formula & space group & system & method & remark & result & experimental value \\
\hline
tetragonal Ca3AsClBr2 & P4/mmm & neutral arsenic-on-chlorine antisite, supercell of 28 atoms & DFT-PBEsol & doubtful: the moment doesn't fit the electron count, so bands are partly filled on this k-mesh & theoretical widest band gap in the vicinity of the Fermi level 0.978 eV; theoretical HOMO-LUMO energy gap ΔEHL 0.000 eV & - \\
ilmenite-type calcium metastannate & - & calcium-site iridium, 1-in-8 replacement & DFT-HSE06 & - & theoretical widest band gap in the vicinity of the Fermi level 2.780 eV; theoretical HOMO-LUMO energy gap ΔEHL 0.000 eV & undoped CaSnO3 (R-3): band gap 4.4 eV (powder, optical absorption) \\
monoclinic In2Al4P5Sb & Cm & neutral phosphorus-on-aluminum antisite (site 4 of 4), supercell of 36 atoms & DD-r²SCANH & - & theoretical widest band gap in the vicinity of the Fermi level 0.774 eV; theoretical HOMO-LUMO energy gap ΔEHL 0.774 eV & - \\
Ga7P3As3Sb & Imm2 & Si substituting for Ga (site 7 of 7), 1 in 14 & DFT-HSE06 & doubtful & theoretical widest band gap in the vicinity of the Fermi level 0.821 eV & - \\
monoclinic Ba2OsHO6 & Cm & - & HSE12s & not the ground state; doubtful & theoretical widest band gap in the vicinity of the Fermi level 1.673 eV & - \\
chalcopyrite ZnSiAs2 & I-42d & Ti substituting for Si, 25% Ti & mBJ & - & theoretical widest band gap in the vicinity of the Fermi level 1.200 eV; theoretical HOMO-LUMO energy gap ΔEHL 1.200 eV & undoped ZnSiAs2 (chalcopyrite, I-42d): band gap 1.7 eV (300 K, direct) \\
orthorhombic MgVO3 & Cmcm & - & DFT-HSE06 & doubtful & theoretical widest band gap in the vicinity of the Fermi level 4.044 eV & - \\
monoclinic RhTaO4 & P2/c & - & DFT (LDA) & - & theoretical widest band gap in the vicinity of the Fermi level 0.424 eV; theoretical HOMO-LUMO energy gap ΔEHL 0.424 eV & - \\
Na3Ca2TaO6 & Fddd & Cl substituting for O (site 1 of 2), 1 in 12 & B3LYP & - & theoretical widest band gap in the vicinity of the Fermi level 4.118 eV; theoretical HOMO-LUMO energy gap ΔEHL 1.417 eV; total spin magnetic moment of the cell 1 Bohr magnetons & - \\
monoclinic GaAl4P4As & Cm & neutral aluminum-on-phosphorus antisite (site 2 of 4), supercell of 30 atoms & DFT-HSE06 & - & theoretical widest band gap in the vicinity of the Fermi level 0.519 eV; theoretical HOMO-LUMO energy gap ΔEHL 0.000 eV; total spin magnetic moment of the cell 2 Bohr magnetons; highest spin magnetic moment among all atomic sites 0.182 Bohr magnetons & - \\
tetragonal RbTlClBr & P4/mmm & - & DSH & - & theoretical widest band gap in the vicinity of the Fermi level 5.011 eV; theoretical HOMO-LUMO energy gap ΔEHL 5.011 eV & - \\
monoclinic MgZnGe3O8 & Cm & neutral hydrogen interstitial, supercell of 26 atoms & DFT-HSE06 & - & theoretical widest band gap in the vicinity of the Fermi level 4.210 eV; theoretical HOMO-LUMO energy gap ΔEHL 0.000 eV & - \\